First-principles data

| Crystal | Symmetry | Functional | Theoretical band gap [eV] | expt. |
|---|---|---|---|---|
| tetragonal calcium cadmium oxide (CaCdO₂) | I4₁/amd | r²SCAN | 1.71 | Cd0.5Ca0.5O (alloy, Fm-3m): optical gap 2.83 eV |
| tetragonal Ti₃ZnGa₈ intermetallic | P4/mmm | r²SCAN | 0.00 | - |